Zn₂SbI in P4̄m2, #115 by r²SCAN+rVV10 => effective mass of electrons 0.19 m_0
La₂RuCuI in R3m, #160 by DFT-r2SCAN => formation enthalpy -0.70 eV atom⁻¹
SrMgIn2O5 in Cmcm by DFT-r2SCAN => maximum eigenvalue of the hole effective-mass tensor 16.18 m_0, splitting between the top two valence bands at the VBM 0.02 eV, closest approach in energy of the next band to the lowest conduction band in the vicinity of the CBM 1.16 eV, minimum splitting between the top two valence bands near the VBM 0.00 eV, splitting between the spin-up and spin-down conduction band minima 0.00 eV, energy separation between the VBM and the opposite-spin valence band edge 0.00 eV
BSeBr in Pm, #6 by r²SCAN+rVV10 => volume per atom 26.3 Å³/atom
Rb₂Zr₃Se₅ in P3̄m1, #164 by r²SCAN+rVV10 => total magnetic moment per atom 0.00 μ_B/atom
Hg₂ZnTe₂I₂ in P1, #1 by DD-r²SCANH with spin-orbit coupling => energy by which the lowest direct gap exceeds the band gap with the DD-r2SCANH functional 0.01 eV
Sc₃AlBr₃ in Pm3̄m, #221 by phonons alone in r²SCAN, at 300 K => r2SCAN electron mean free path at 300 K 12.8 nm
YCu₃Te₃ in R3̄, #148 by DFT-HSE06 => calculated minimum direct energy gap 1.77 eV [experimental value: YCu3Te3 (trigonal, P-3): band gap = 0.72 eV (thermal gap from conductivity)]
SnPH₂I in Immm, #71 by optB86b-vdW => total magnetic moment per atom 0.00 μ_B/atom
PtAuPbBi in P3m1, #156 by DFT-r2SCAN => formation enthalpy -0.18 eV atom⁻¹
Na₄Hf₃F₁₅ in R3̄, #148 by DFT-r2SCAN => volume per atom 11.9 Å³/atom
AgScSe₂ in P3̄m1, #164 by r²SCAN+rVV10 => wavenumber of the softest optical phonon 57 1/cm, maximum zone-center phonon frequency with LO-TO splitting 301 1/cm, Ag vibrational wavenumber (in phase with its own images) 67 1/cm
Li₂CuSn₂ in P3̄m1, #164 by DFT-r2SCAN => CIELAB a* − b* 17
Ra₂SrI₆ in Immm, #71 by DFT-r2SCAN => calculated E_g 4.00 eV
coesite (silicon dioxide) by DFT-r2SCAN => maximum eigenvalue of the hole effective-mass tensor 9.06 m_0, splitting between the top two valence bands at the VBM 0.08 eV, closest approach in energy of the next band to the lowest conduction band in the vicinity of the CBM 2.56 eV, minimum splitting between the top two valence bands near the VBM 0.04 eV, splitting between the spin-up and spin-down conduction band minima 0.00 eV, energy separation between the VBM and the opposite-spin valence band edge 0.00 eV
SrAl₂H₂ in P3̄m1, #164 by DFT-PBEsol => volume per atom 16.0 Å³/atom [experimental value: volume = 16.75 Å³/atom (diffraction)]